Si<sub>3</sub>As<sub>4</sub> (space group #215) / DFT-r2SCAN / ε<sub>inf</sub>: 13.4 / ionic dielectric constant: 1.07 / refractive index (RI): 3.66 / double refraction: 0.000 / normal-incidence reflectance below the band gap: 0.326 / high-frequency polarizability α<sub>∞</sub>: 29.1 Å³ per formula unit
orthorhombic perovskite NaMnF<sub>3</sub> / DFT-HSE06 / ε<sub>inf</sub>: 2.11 / refractive index (RI): 1.45 / double refraction: 0.002 / normal-incidence reflectance below the band gap: 0.034 / high-frequency polarizability α<sub>∞</sub>: 4.08 Å³ per formula unit; vs measured: refractive index 1.425 (distorted perovskite, at 589 nm)
BIBO (BiB<sub>3</sub>O<sub>6</sub>) / DFT-HSE06 / ε<sub>inf</sub>: 3.20 / refractive index (RI): 1.79 / double refraction: 0.161 / normal-incidence reflectance below the band gap: 0.080 / high-frequency polarizability α<sub>∞</sub>: 11.5 Å³ per formula unit; vs measured: electronic permittivity 2.9 (monoclinic, single crystal, along b, 300 K, polarized IR reflectivity), refractive index 1.8111 (at 589 nm, middle principal value)
MgInCrS<sub>4</sub> (space group #74) / r2SCAN and PBEsol+U / ε<sub>inf</sub>: 7.22 / ionic dielectric constant: 4.42 / refractive index (RI): 2.69 / double refraction: 0.148 / normal-incidence reflectance below the band gap: 0.209 / high-frequency polarizability α<sub>∞</sub>: 23.3 Å³ per formula unit
Sr2FeO3Cl (space group P4/nmm) / DFT-HSE06 / ε<sub>inf</sub>: 3.86 / refractive index (RI): 1.97 / double refraction: 0.090 / normal-incidence reflectance below the band gap: 0.106 / high-frequency polarizability α<sub>∞</sub>: 12.9 Å³ per formula unit
Nb<sub>4</sub>Co<sub>5</sub>As<sub>5</sub> (space group #82) / DFT-HSE06 / ε<sub>inf</sub>: 17.5 / refractive index (RI): 4.19 / double refraction: 0.008 / normal-incidence reflectance below the band gap: 0.378 / high-frequency polarizability α<sub>∞</sub>: 44.9 Å³ per formula unit
Ba<sub>6</sub>SrZr(BO<sub>3</sub>)<sub>6</sub> (space group #148) / DFT-HSE06 / ε<sub>inf</sub>: 3.03 / refractive index (RI): 1.74 / double refraction: 0.013 / normal-incidence reflectance below the band gap: 0.073 / high-frequency polarizability α<sub>∞</sub>: 45.1 Å³ per formula unit
SnGeTe<sub>2</sub> (space group #160) / r2SCAN and r2SCAN+rVV10 / ε<sub>inf</sub>: 19.2 / ionic dielectric constant: 8.23 / refractive index (RI): 4.39 / double refraction: 0.140 / normal-incidence reflectance below the band gap: 0.395 / high-frequency polarizability α<sub>∞</sub>: 25.6 Å³ per formula unit
NiMnF<sub>6</sub> (space group #148) / DFT-HSE06 / ε<sub>inf</sub>: 2.92 / refractive index (RI): 1.71 / double refraction: 0.033 / normal-incidence reflectance below the band gap: 0.069 / high-frequency polarizability α<sub>∞</sub>: 8.55 Å³ per formula unit
MgInF<sub>5</sub> (space group #15) / DFT-r2SCAN / ε<sub>inf</sub>: 2.11 / ionic dielectric constant: 5.16 / refractive index (RI): 1.45 / double refraction: 0.018 / normal-incidence reflectance below the band gap: 0.034 / high-frequency polarizability α<sub>∞</sub>: 5.90 Å³ per formula unit
CuIn<sub>2</sub>PSe<sub>2</sub> (space group #119) / DFT-HSE06 / ε<sub>inf</sub>: 8.60 / refractive index (RI): 2.93 / double refraction: 0.047 / normal-incidence reflectance below the band gap: 0.241 / high-frequency polarizability α<sub>∞</sub>: 25.3 Å³ per formula unit
AgCuCdSiSe<sub>4</sub> (space group #82) / DFT-HSE06 / ε<sub>inf</sub>: 6.93 / refractive index (RI): 2.63 / double refraction: 0.009 / normal-incidence reflectance below the band gap: 0.202 / high-frequency polarizability α<sub>∞</sub>: 30.4 Å³ per formula unit
sillenite Bi<sub>12</sub>SiO<sub>20</sub> / DFT-r2SCAN / ε<sub>inf</sub>: 5.24 / ionic dielectric constant: 46.2 / refractive index (RI): 2.29 / double refraction: 0.000 / normal-incidence reflectance below the band gap: 0.154 / high-frequency polarizability α<sub>∞</sub>: 76.4 Å³ per formula unit; vs measured: electronic permittivity 5.7 (long-wavelength limit of the refractive index squared), refractive index 2.54
Ag2AlSbS4 (space group P1) / DFT-HSE06 / ε<sub>inf</sub>: 6.86 / refractive index (RI): 2.62 / double refraction: 0.368 / normal-incidence reflectance below the band gap: 0.200 / high-frequency polarizability α<sub>∞</sub>: 28.9 Å³ per formula unit
RbDy<sub>2</sub>CuSe<sub>4</sub> (space group #63) / DFT-HSE06 / ε<sub>inf</sub>: 6.15 / refractive index (RI): 2.48 / double refraction: 0.164 / normal-incidence reflectance below the band gap: 0.181 / high-frequency polarizability α<sub>∞</sub>: 31.0 Å³ per formula unit
SrTiF<sub>6</sub> (space group #225) / DFT-r2SCAN (remark: has imaginary modes) / ε<sub>inf</sub>: 1.97 / ionic dielectric constant: 3.55 / refractive index (RI): 1.40 / double refraction: 0.000 / normal-incidence reflectance below the band gap: 0.028 / high-frequency polarizability α<sub>∞</sub>: 9.21 Å³ per formula unit
Sr<sub>2</sub>ScWO<sub>6</sub> (space group #148) / DFT-HSE06 / ε<sub>inf</sub>: 5.16 / refractive index (RI): 2.27 / double refraction: 0.030 / normal-incidence reflectance below the band gap: 0.151 / high-frequency polarizability α<sub>∞</sub>: 17.9 Å³ per formula unit
KAg<sub>3</sub>Se<sub>2</sub> (space group #12) / DFT-r2SCAN / ε<sub>inf</sub>: 8.07 / ionic dielectric constant: 16.2 / refractive index (RI): 2.84 / double refraction: 0.296 / normal-incidence reflectance below the band gap: 0.230 / high-frequency polarizability α<sub>∞</sub>: 24.3 Å³ per formula unit
BaAg<sub>2</sub>IrF<sub>8</sub> (space group #10) / DFT-HSE06 / ε<sub>inf</sub>: 2.69 / refractive index (RI): 1.64 / double refraction: 0.067 / normal-incidence reflectance below the band gap: 0.059 / high-frequency polarizability α<sub>∞</sub>: 16.2 Å³ per formula unit
SrTa<sub>2</sub>O<sub>6</sub> (space group #12) / DFT-HSE06 / ε<sub>inf</sub>: 3.45 / refractive index (RI): 1.86 / double refraction: 0.162 / normal-incidence reflectance below the band gap: 0.090 / high-frequency polarizability α<sub>∞</sub>: 14.2 Å³ per formula unit
BaSr<sub>5</sub>Te<sub>6</sub> (space group #12) / DFT-HSE06 / ε<sub>inf</sub>: 5.28 / refractive index (RI): 2.30 / double refraction: 0.007 / normal-incidence reflectance below the band gap: 0.155 / high-frequency polarizability α<sub>∞</sub>: 64.1 Å³ per formula unit
HgAl<sub>2</sub>S<sub>4</sub> (space group #82) / DFT-HSE06 / ε<sub>inf</sub>: 5.06 / refractive index (RI): 2.25 / double refraction: 0.076 / normal-incidence reflectance below the band gap: 0.148 / high-frequency polarizability α<sub>∞</sub>: 21.9 Å³ per formula unit
C10H8CoN6O4S2 (space group P-1) / DFT-HSE06 / ε<sub>inf</sub>: 3.42 / refractive index (RI): 1.85 / double refraction: 0.357 / normal-incidence reflectance below the band gap: 0.089 / high-frequency polarizability α<sub>∞</sub>: 35.9 Å³ per formula unit
GaAlN<sub>2</sub> (space group #122) / DFT-r2SCAN / ε<sub>inf</sub>: 4.80 / ionic dielectric constant: 4.07 / refractive index (RI): 2.19 / double refraction: 0.002 / normal-incidence reflectance below the band gap: 0.139 / high-frequency polarizability α<sub>∞</sub>: 5.81 Å³ per formula unit; vs measured: Al0.5Ga0.5N (alloy, P63mc): electronic permittivity 4.4 (film, in the basal plane, infrared ellipsometry)
MnAlCrO<sub>4</sub> spinel (space group #74) / r2SCAN+U and HSE06 / ε<sub>inf</sub>: 3.85 / ionic dielectric constant: 5.37 / refractive index (RI): 1.96 / double refraction: 0.073 / normal-incidence reflectance below the band gap: 0.106 / high-frequency polarizability α<sub>∞</sub>: 8.39 Å³ per formula unit
gold chromium tin sulfide (AuCrSnS3) (space group Cmcm) / DFT-HSE06 / ε<sub>inf</sub>: 12.1 / refractive index (RI): 3.48 / double refraction: 0.172 / normal-incidence reflectance below the band gap: 0.306 / high-frequency polarizability α<sub>∞</sub>: 23.4 Å³ per formula unit
Ba<sub>2</sub>Fe<sub>2</sub>OSe<sub>2</sub>F<sub>2</sub> (space group #139) / r2SCAN and HSE06 / ε<sub>inf</sub>: 4.70 / ionic dielectric constant: 10.5 / refractive index (RI): 2.17 / double refraction: 0.230 / normal-incidence reflectance below the band gap: 0.136 / high-frequency polarizability α<sub>∞</sub>: 22.7 Å³ per formula unit
CaGa<sub>2</sub>O(BO<sub>3</sub>)<sub>2</sub> (space group #155) / DFT-r2SCAN (remark: has imaginary modes) / ε<sub>inf</sub>: 2.58 / refractive index (RI): 1.61 / double refraction: 0.042 / normal-incidence reflectance below the band gap: 0.054 / high-frequency polarizability α<sub>∞</sub>: 13.6 Å³ per formula unit / highest polar longitudinal optical phonon frequency: 1386 1/cm
Sr2ScAlS5 (space group Cmc21) / DFT-HSE06 / ε<sub>inf</sub>: 4.91 / refractive index (RI): 2.22 / double refraction: 0.079 / normal-incidence reflectance below the band gap: 0.143 / high-frequency polarizability α<sub>∞</sub>: 27.8 Å³ per formula unit
InAl<sub>2</sub>P<sub>3</sub> (space group #9) / DFT-HSE06 / ε<sub>inf</sub>: 7.81 / refractive index (RI): 2.79 / double refraction: 0.020 / normal-incidence reflectance below the band gap: 0.224 / high-frequency polarizability α<sub>∞</sub>: 22.0 Å³ per formula unit
Li8SiO6 (space group P63cm) / DFT-HSE06 / ε<sub>inf</sub>: 2.57 / refractive index (RI): 1.60 / double refraction: 0.007 / normal-incidence reflectance below the band gap: 0.054 / high-frequency polarizability α<sub>∞</sub>: 10.9 Å³ per formula unit
M-Nb<sub>2</sub>O<sub>5</sub> (space group #139) / DFT-r2SCAN (remark: has imaginary modes) / ε<sub>inf</sub>: 4.80 / refractive index (RI): 2.19 / double refraction: 0.120 / normal-incidence reflectance below the band gap: 0.139 / high-frequency polarizability α<sub>∞</sub>: 13.3 Å³ per formula unit / highest polar longitudinal optical phonon frequency: 1015 1/cm; vs measured: Nb2O5 (B, C2/c): refractive index 2.64 (at 632.8 nm)